Compound	Symmetry	Case	Method	Remark	Result	experiment
CsGdTe4 (cesium gadolinium telluride)	P4/nbm, no. 125	(100)-oriented surface, thickness t = 10.2 Å	DFT-HSE06	-	maximum local spin moment 7.108 μB	-
Nb6CuAs2 (niobium copper arsenide)	P-62m, no. 189	-	MACE-MPA-0 (machine-learned potential)	-	maximum phonon frequency at Γ (simulation cell) 212.0 cm^-1	-
Ba-Mg-Ag compound BaMgAg	Pnma, no. 62	(001)-oriented surface, thickness t = 4.5 Å	DFT-PBEsol	-	work function Φ 2.26 eV	-
Pt-Ag compound Pt4Ag	C2/m, no. 12	-	PET-OMAD-S (machine-learned potential)	-	heat of formation 0.03 eV per atom	-
AgGaSTe (010)	Cc, no. 9	thickness t = 12.7 Å	HISS	-	CBM depth below vacuum 3.72 eV	-
Fe6Nb6SO23	P1	-	DFT-HSE06	not the ground state	calculated widest band gap in the vicinity of the Fermi level 1.698 eV; calculated HOMO-LUMO gap 1.698 eV; maximum local spin moment 4.129 μB	-
Mg3ZnCd2S3Se3	Cm	-	DFT-PBEsol	-	orientationally averaged effective hole mass (harmonic average) 0.441 m_e; mixing enthalpy with respect to Cm MgZnSSe and Cm MgCdSSe -2.402 meV/atom	-
Fe10Si (iron silicide)	-	film with its surfaces parallel to the (100) planes, thickness ≈ 10 Å	DFT-r2SCAN	-	average DOS within approximately ±0.2 eV of the Fermi level 0.659 states/eV per atom; DOS spin polarization near E_F -52.33 %; maximum local spin moment 3.082 μB	-
C15 TaV2	Fd-3m	Li substituting for V, 1 in 16	DFT-HSE06	-	average DOS within approximately ±0.4 eV of the Fermi level 0.657 states/eV per atom	-
Zr-Pb-Sn compound Zr5Pb3Sn	P6_3/mcm, no. 193	Al substitutional on Sn, 1-in-4 replacement	OFR2	-	average DOS within approximately ±0.4 eV of the Fermi level 0.630 states/eV per atom	-
YbPtGe (ytterbium platinum germanide)	Pnma, no. 62	(001)-oriented surface, thickness t = 14.9 Å	TM	doubtful: it includes the strain energy of another functional's geometry	E_surf 1.58 J/m2	-
MgPd5Te (magnesium palladium telluride)	P4/mmm, no. 123	neutral missing Te atom, 28-site supercell, all Δμ = 0 relative to the elemental phases	PET-MAD-S 1.6 (machine-learned potential)	-	E_f 3.28 eV	-
W-Mo compound W2Mo9	C2/m, no. 12	(100)-oriented surface, thickness t = 9.6 Å	DFT (LDA)	-	average DOS within approximately ±0.2 eV of the Fermi level 0.854 states/eV per atom	-
B4P2AsSb	R3m	(11-20) surface, 8.4 Å film	HISS	-	calculated lowest direct bandgap 1.580 eV	-
PbBiAsO5	P-1, no. 2	-	DFT-PBEsol	-	effective mass of electrons 0.60 m_e	-
Zr-Pt-Cu-Al compound Zr3PtCu2Al3	P-62m, no. 189	(10-10)-oriented surface, thickness t = 17.0 Å	r2SCAN+SOC	-	work function Φ 3.27 eV	-
α2-Ti3Al	-	Fe substitutional on Ti, 1-in-18 replacement	r2SCAN+rVV10	-	ΔE_sub 0.66 eV	-
GeBi2Te4	R-3m, no. 166	P substitutional on Bi, 1-in-8 replacement	r2SCAN+rVV10	-	calculated widest band gap in the vicinity of the Fermi level 0.626 eV; calculated HOMO-LUMO gap 0.626 eV	undoped GeBi2Te4 (R-3m): band gap = 0.2 eV
Zn-In compound ZnIn2	Fm-3m, no. 225	Ge substitutional on In, 1-in-16 replacement	r2SCAN+SOC	doubtful	average DOS within approximately ±0.4 eV of the Fermi level 0.301 states/eV per atom	-
BaPdGe (barium palladium germanide)	P2_13, no. 198	(001)-oriented surface, thickness t = 13.5 Å	DFT-PBEsol	-	work function Φ 3.13 eV	-
V8AlGe2 (vanadium aluminum germanide)	C2/m, no. 12	(001)-oriented surface, thickness t = 5.6 Å	DFT-r2SCAN	doubtful: a missing or small moment may come from starting with too little spin, or none	E_surf 2.58 J/m2	-
VCrFeSi (vanadium chromium iron silicide)	F-43m, no. 216	(110)-oriented surface, thickness t = 4.0 Å	PBEsol+DMFT	-	largest screened d-shell local moment in the paramagnetic phase 1.998 μB; highest instantaneous on-site magnetic moment of the d electrons 2.753 μB	-
Cu-Al compound Cu3Al	P6_3/mmc, no. 194	(0001)-oriented surface, thickness t = 8.4 Å	DFT-HSE06	-	calculated E_g 0.00 eV	-
HfTi3C2Se2	P3m1, no. 156	B substitutional on C (next to 3 Hf and 3 Ti), 1-in-8 replacement	TM	doubtful: it includes the strain energy of another functional's geometry	ΔE_sub 0.66 eV	-